When YScO3 (yttrium orthoscandate) in Pnma, orthorhombic is calculated with PBE, the volume is 13 Å3/atom.

When ScGaN2 in P3m1, trigonal is calculated with PBEsol, the volume is 13 Å3/atom.

We ran HSE06 on VZnNd2O6 in P4/mmm, tetragonal and found that its largest atomic spin magnetic moment is 2.840 Bohr magnetons.

We ran PBEsol+D3(BJ) on zincblende cadmium(II) telluride in F-43m, cubic and found that its bulk modulus is 47 GPa. As measured, CdTe (F-43m) has a bulk modulus of 42 GPa (cubic ZnS type, mean cation polyhedral modulus, equals crystal's by symmetry).

When Cd2SeTe in C222, orthorhombic (P-4m2 order) is calculated with bond-order (force field), the relative energy E_rel (reference: C222 ordering) is 2.940 meV per atom.

When Cu2InAlO4 in P2/m is calculated with SevenNet-l3i5+D3(BJ) (machine-learned potential) (remark: without LO-TO splitting), the ω_max(Γ) is 719 cm-1.

We ran LDA on ZnSiN2 (zinc silicon nitride) in P3m1, trigonal and found that its direction-averaged hole mass mh (harmonic mean) is 0.733 mₑ.

We ran PBEsol on CrBaSb2 in I4/mmm, tetragonal (remark: not the ground state) and found that its DOS near EF (about ±0.2 eV) is 0.531 states/eV per atom, its spin polarisation in the vicinity of the Fermi level is 70.92 % and its largest atomic spin magnetic moment is 3.619 Bohr magnetons.

We ran rSCAN on KNaVF6 in F-43m (+1% biaxial strain in the (001) plane) (remark: doubtful: the run may have ended in a false, metastable or unconverged electronic or spin state) and found that its DOS near EF (about ±0.2 eV) is 0.826 states/eV per atom, its spin polarisation in the vicinity of the Fermi level is 100 % and its largest atomic spin magnetic moment is 0.993 Bohr magnetons.

When AlB2-type chromium diboride in P6/mmm, hexagonal is calculated with PET-OMat-S (machine-learned potential) (remark: not the ground state), the volume is 8 Å3/atom. As measured, CrB2 (P6/mmm) has a volume of 7.82 Å³/atom (diffraction).

When OsNaBa2O6 in Fm-3m, cubic is calculated with r2SCAN, the net spin moment is 0.1 μ_B/atom. Experiment gives it a saturation moment per atom of 0.02 μB (double perovskite).

When a 2D form of TiPbBr6 (+1.6% uniaxial strain along a shortest lattice vector) is calculated with GLLB-SC (remark: doubtful), the average electron effective mass is 3.35 mₑ.

When TaGaN2O in C2/m, monoclinic is calculated with PBEsol (remark: doubtful), the average electron effective mass is 0.51 mₑ.

We ran PBE on NbPb2AlO6 in I4mm, tetragonal (Amm2 order with 100% unlike pairs) and found that its speed of sound (shear waves, polycrystal) is 3.205 km/s and its Debye temperature ΘD from the average sound velocity is 459.6 K.

When WGeSi in I4mm, tetragonal is calculated with PBE, the bulk modulus is 186 GPa.

When Sn2CdMgO6 in Cm, monoclinic is calculated with PBE0, the theoretical Eg is 3.4 eV.

When WMoS2Se2 in P-6m2 (+0.5% uniaxial strain along [1-100]) is calculated with LDA, the direction-averaged hole mass mh (harmonic mean) is 0.696 mₑ, the ΔE vs. the undeformed cell is 0.310 meV per atom and the uniaxial stress (+ tensile, − compressive) is 1.082 GPa.

When NiPtIr2 in P3m1, trigonal is calculated with PBEsol, the DOS near EF (about ±0.2 eV) is 1.482 states/eV per atom and the ⟨vF⟩ is 3.120 10⁵ m/s.

We ran HSE06 on SiGe15 in P3m1, trigonal and found that its theoretical Eg is 0.7 eV.

We ran PBEsol on NiPtMo in Imm2, orthorhombic (+2% uniaxial strain along [001]) and found that its lattice parameter a is 2.697 angstrom, its b-axis length is 3.708 angstrom, its lattice parameter c is 8.142 angstrom, its density is 14.27 g/cm³, its mean nearest-neighbor separation is 2.627 angstrom and its distance from platinum to the closest atom in its first coordination shell is 2.643 angstrom.

When GeSi2N4 in Cc, monoclinic (-2% uniaxial strain along [001]) is calculated with MACE-MPA-0 (machine-learned potential), the volume is 10 Å3/atom.

We ran HSE06@PBE on PbCd3S2Se2 in Pm, monoclinic and found that its theoretical Eg is 1.4 eV.

When a 2D form of Re2SSe3 is calculated with PBE, the DOS near EF (about ±0.2 eV) is 0.264 states/eV per atom.

We ran PBE on KYF4 (potassium yttrium tetrafluoride) in R-3m, rhombohedral and found that its lattice parameter a is 4.027 angstrom, its lattice parameter c is 21.13 angstrom, its density is 3.425 g/cm³, its mean nearest-neighbor separation is 2.318 angstrom, its distance from fluorine to the closest atom in its first coordination shell is 2.159 angstrom and its longest F bond length in the first coordination shell is 2.496 angstrom. When KYF4 (phase not stated) is measured, the density is 3.6 g/cm³.